DFT results

compound, space group, case, theory, remark, K_0 [GPa], experiment
Mg₆ZrTe₈, Fm3̄m, -, PBEsol, -, 43, -
Pb4SiGe3, P3m1, -, HSE06, -, 44, -
BaRh₃Al₂, P6/mmm, -, SevenNet-0 (machine-learned potential), -, 109, -
MgYAu₂Zn₂, P3̄m1, -, PET-OMAD-S (machine-learned potential), -, 88, -
CsK₃Ag₂Sb₂, Pm, -, PBEsol, -, 18, -
BaRaSe₂, P4/mmm, 1 + 1 superlattice, PET-MAD-S 1.6+D3(BJ) (machine-learned potential), -, 37, -
Al₄PAs₃, Pmm2, -, PET-OMat-S (machine-learned potential), -, 71, -
CdZn₃S₂Se₂, Pm, -, HISS, -, 70, -
CaCu₂Al, P6₃/mmc, -, PET-OMat-S (machine-learned potential), -, 51, -
Nb₄VGe, Amm2, -, PET-MAD-S 1.6 (machine-learned potential), doubtful: the cell is unstable against strain in DFT, 151, -
Ni₂GaAl, Fm3̄m, -, PBEsol, -, 177, -
Cs₂LiRhF₆, P3̄m1, -, PBEsol, -, 25, -
Li₂NaAuO, P4/mmm, -, SOGGA11, -, 50, -
Hf2CuNi, Amm2, -, SevenNet-0 (machine-learned potential), -, 124, -
MgLu₃O, Pm3̄m, -, MACE-MPA-0 (machine-learned potential), -, 81, -
InPO₄, F4̄3m, -, PBEsol, -, 96, "InPO4 (Cmcm): bulk modulus = 97 GPa (powder, synchrotron XRD in a diamond anvil cell)"
RaSnF6, R-3, -, PET-MAD-S 1.6 (machine-learned potential), -, 43, -
YNi₄Ge, Cmmm, -, HSE06, -, 154, -
Sn₃TiS₂Se₃, P3m1, -, rVV10, -, 31, -
NbV₂In₃, C2/m, -, PBEsol, -, 136, -
LaGaAl, P63/mmc, -, optPBE-vdW, -, 64, -
Th4N4I3Br, I4mm, -, PET-MAD-S 1.6 (machine-learned potential), -, 27, -
ScTaP₂, P4/mmm, -, SevenNet-0 (machine-learned potential), -, 148, -
CdZn₅S₄Te₂, P3m1, -, Stillinger-Weber (force field), -, 96, -
ScAu5Si, P4/mmm, -, PBEsol, -, 138, -
WTiSi₂, P4mm, -, PET-OMAD-S (machine-learned potential), -, 181, -
Zr₃VO, Pm3̄m, -, PET-OMat-S (machine-learned potential), -, 115, -
Ag₂CuAl₃, Pm, -, HSE06, -, 94, -
W₄Cu, I4/mmm, -, MACE-MPA-0 (machine-learned potential), -, 265, -
Mg₂TaPt₃, P4/mmm, -, MACE-MPA-0 (machine-learned potential), -, 150, -
Sc₄As₃Se, Cmmm, -, PBEsol, -, 93, -
LaPt₂Ga, R3̄m, -, PBEsol, -, 113, -